Computed values

[MACE-MPA-0 (machine-learned potential)] CuSiO3 [R3c]: C44 = 80.39 GPa, Poisson's ratio ν_H in the Hill approximation = 0.309, longitudinal sound velocity v_l (polycrystalline) = 8.281 km/s, transverse sound velocity v_t of the polycrystalline aggregate = 4.354 km/s, Debye temperature from elastic constants = 702.8 K
[GAM] Al1 Ga1 O3 [P2/m, No. 10] (remark: doubtful): hole eff. mass (directional harmonic avg.) = 2.539 m₀
[PET-MAD-S 1.6 (machine-learned potential)] Cu1 Ga2 P1 S2 [I-4m2, No. 119]: atomic volume = 19.2 Å³ per atom
[r2SCAN] Ga4B2As5Sb [P3m1]: atomic volume = 20.7 Å³ per atom
[WC] Ir2 Mn1 Sn1 [Fm-3m, No. 225]: DOS near E_F (about ±0.2 eV) = 0.521 states/eV per atom, avg. Fermi velocity v_F = 3.564 10⁵ m/s, spin polarization near the Fermi level = 11.66 %, largest atomic spin magnetic moment = 3.689 Bohr magnetons
[rev-vdW-DF2] Ca2CN2H2 [P-3m1, No. 164]: Debye temperature from elastic constants = 388.9 K
[r2SCAN] Ca1 Cu1 Fe1 Ge2 [I-4m2, No. 119], +2.4% biaxial strain in the (001) plane (remark: not the ground state): atomic volume = 17.8 Å³ per atom
[WC] Al1 Bi3 Ga3 P1 [Pmm2, No. 25]: DOS near E_F (about ±0.2 eV) = 0.073 states/eV per atom
[EAM (force field)] Co3 Ni1 Pd2 Pt2 [I-4m2, No. 119]: atomic volume = 12.9 Å³ per atom
[WC] Zr6In2N [P4/mmm], +0.5% uniaxial strain along [110]: theoretical band gap = 0.00 eV
[MS2] Al4 Cu1 Ru1 [C2/m, No. 12]: DOS near E_F (about ±0.2 eV) = 0.216 states/eV per atom
[PET-OMat-S (machine-learned potential)] Ga4 Ti3 [Immm, No. 71]: atomic volume = 16.1 Å³ per atom
[MS0] SrAu4Sn [F-43m], on the lattice of CaAu4Sn: theoretical band gap = 0.00 eV
[r2SCAN+D3(BJ)] Hf2 Te6 Ti1 [C2/m, No. 12], -1% biaxial strain in the (100) plane: longest Ti–neighbour distance in the first coordination sphere = 2.797 Å, strain along the (100) plane normal = 0.880 %
[r2SCAN] Al1 Co4 Fe2 In1 [P4/nmm, No. 129]: atomic volume = 12.2 Å³ per atom
[PBEsol+U] Bi1 Ce1 Cu2 O2 Se2 [P4mm, No. 99]: DOS near E_F (about ±0.2 eV) = 1.159 states/eV per atom, spin polarization near the Fermi level = 93.12 %, largest atomic spin magnetic moment = 0.798 Bohr magnetons
[LDA] Co4 Hf1 Si4 V3 [Pm, No. 6]: DOS near E_F (about ±0.4 eV) = 0.787 states/eV per atom
[r2SCAN] weberite-type Na2NiCrF7: atomic volume = 12.2 Å³ per atom [expt.: volume 12.37 Å³/atom (diffraction)]
[mBEEF] RbKCdO2 [I4mm], -1.5% biaxial strain in the (001) plane: average electron effective mass = 0.75 m₀
[HSE06+D3(BJ)] C2HCl5 [Pnma], at 1.5 GPa: theoretical band gap = 5.94 eV
[r2SCAN] Nb2 Ni1 Ru6 Ta3 [P4mm, No. 99]: DOS near E_F (about ±0.4 eV) = 0.856 states/eV per atom, shear modulus (VRH average) = 80.93 GPa, VRH Young's modulus = 219.0 GPa, C11 = 375.0 GPa, C12 = 200.1 GPa, C13 = 198.5 GPa
[PBEsol] Fe4 Mn4 Pt1 [I4/mmm, No. 139]: atomic volume = 11.3 Å³ per atom
[PBEsol] Br6 Nb1 Tl2 [C2/m, No. 12]: DOS near E_F (about ±0.2 eV) = 0.952 states/eV per atom
[PBEsol] Ag8 Ta1 [I4/mmm, No. 139], at 4 GPa: atomic volume = 16.4 Å³ per atom